DFT results

DFT (LDA) run on monoclinic GeSi4C(010) surface in Cm, 5.4 Å film finished: calculated energy band gap = 0.00 eV
DFT (LDA) run on trigonal CoI2 in P-3m1, two-dimensional structure, 1 layer finished: magnetic moment per atom = 0.50 μB/atom
DFT (LDA) run on cubic Sn2K2O3 in I213, In_Sn center, 1 in 8 (remark: doubtful: it includes the strain energy of another functional's geometry) finished: ΔE_sub = 0.85 eV
DFT-r2SCAN run on inverse spinel Ga2MgO4 in Imma, Sn_Ga center (4-fold site), 1 in 16 finished: ΔE_sub = 2.82 eV
DFT-PBE run on trigonal Bi2VMn(11-20) surface in P-3m1, 6.3 Å film finished: D(E) averaged from about 0.2 eV below to about 0.2 eV above EF = 0.896 states/eV per atom, spin polarization around the Fermi energy = 34.44 %, maximum site-projected spin moment = 3.693 μ_B
PBE+D3(BJ) run on FeNbSe4 in Cm, sheet, 3 layers (remark: doubtful) finished: cleavage energy = 0.54 J m⁻²
DFT-PBEsol run on monoclinic NbTa3P4 in C2 (remark: doubtful: it includes the strain energy of another functional's geometry) finished: alloy formation enthalpy from the I41md parent compounds NbP and TaP = -1.345 meV per atom
PBE0@PBE run on SnO2, film with its surfaces parallel to the (100) planes, about 7 Å thick finished: calculated direct gap Eg,dir = 3.843 eV
PET-OMat-S (machine-learned potential) run on zinc-blende CdSe(110) surface, 6.5 Å film finished: surface energy σ = 0.29 J m⁻²
DFT-PBE run on trigonal Zn3Cd3TeS2Se3 in P31m, neutral V_Cd center, 36-atom cell (remark: doubtful: the moment doesn't fit the electron count, so bands are partly filled on this k-mesh) finished: calculated max. energy gap near EF = 0.887 eV, calculated HOMO-LUMO energy gap ΔEHL = 0.000 eV
WC run on monoclinic Ga2CdS4 in C2 finished: harmonic average of the effective mass of holes over crystal directions = 0.500 m0; vs measured: Ga2CdS4 (I-4): hole mass = 0.59 m_e (single crystal, 10 K, analysis of measured exciton spectra)
HSE06@PBE run on tetragonal GeSe2 in I-42d, neutral O_i center, 24-atom cell finished: calculated max. energy gap near EF = 2.385 eV, calculated HOMO-LUMO energy gap ΔEHL = 2.385 eV; vs measured: undoped GeSe2 (amorphous): optical gap = 2.24 eV (298 K, approximate)